Simulation summary

Mg$_{2}$GeO$_{4}$ [#164] | r²SCAN | elastic constant C33: 343.4 GPa | elastic constant C44: 69.32 GPa | Poisson's ratio (Hill average): 0.260 | longitudinal speed of sound in a polycrystal: 7.258 km/s | transverse speed of sound in a polycrystal: 4.136 km/s | elastic Debye temperature: 615.7 K; vs experiment: Mg2GeO4 (olivine structure, Pnma): longitudinal speed of sound = 7.31 km/s (polycrystal, bulk density 4.038 g/cm3), transverse speed of sound = 4.4 km/s (polycrystal, bulk density 4.028 g/cm3)
(110) MoPt$_{2}$ surface [#71], slab thickness = 11.3 Å | HSE06 | density of states within about 0.2 eV of the Fermi level: 0.574 states/eV per atom
Pd$_{4}$Te [#114] | PBEsol | volume: 16.7 Å³ per atom
(100) Fe$_{2}$PdNi$_{2}$ surface [#127], slab thickness = 6.7 Å | PBEsol | mean distance to the nearest neighbour: 2.410 Å | distance between the film's outermost nuclei: 5.412 Å | shortest distance between two atoms: 2.346 Å
Ti2ZrRh3 [P4/mmm] | HSE06 | density of states within about 0.4 eV of the Fermi level: 0.599 states/eV per atom
Pt$_{4}$NiCu$_{5}$, (100)-cut slab, roughly 13 angstroms thick, using the ordered phase's crystallographic axes, outermost copper atoms replaced by silver | HSE06 (remark: doubtful) | work function: 4.69 eV
InGa$_{2}$AlP$_{4}$ [#111] | r²SCAN | lattice constant a: 5.561 Å | lattice constant c: 5.581 Å
MgCr$_{3}$VS$_{8}$ [#160], substitutional lead on the chromium site, substituted fraction x = 1/6 | r²SCAN | lattice constant a: 7.255 Å | lattice constant c: 17.08 Å | mean distance from the doped site to its 6 nearest neighbours: 2.663 Å | change in volume per atom: 4.798 %
(110) Rh$_{5}$Pt$_{3}$ surface [#123], slab thickness = 7.7 Å | optB88-vdW | work function: 5.64 eV
hexagonal InGaO3 [P63/mmc], Gd substituting for In, 1 in 6 | PBEsol | substitution energy: -4.36 eV
orthorhombic LaGaO$_{3}$, substitutional yttrium on the lanthanum site, substituted fraction x = 1/8 | WC | calculated widest gap near the Fermi level: 3.554 eV | calculated gap between filled and empty levels: 3.554 eV; vs experiment: undoped LaGaO3 (Pnma): band gap = 4.4 eV
Sr$_{2}$HFCl$_{2}$ [#115], substitutional bromine on the chlorine site, substituted fraction x = 1/16 | optB88-vdW | calculated widest gap near the Fermi level: 4.669 eV | calculated gap between filled and empty levels: 4.669 eV
InAl4Sb5 [I-4m2], (100) surface, 6.6 Å film | HISS+SOC (remark: doubtful: it includes the strain energy of another functional's geometry) | surface energy: 0.68 J/m²
V$_{3}$C [#63], substitutional niobium on the vanadium site (15-fold site), substituted fraction x = 1/18 | SOGGA11 | density of states within about 0.4 eV of the Fermi level: 0.584 states/eV per atom
Sr2OI2 [Ibam], S substituting for I, 1 in 12 | HSE06 | substitution energy: 2.03 eV
RuCoGaSi [#216], neutral gallium-on-cobalt antisite, 32 atoms per supercell, pure elements as reference | mBEEF (remark: doubtful: it includes the strain energy of another functional's geometry) | formation energy: 3.15 eV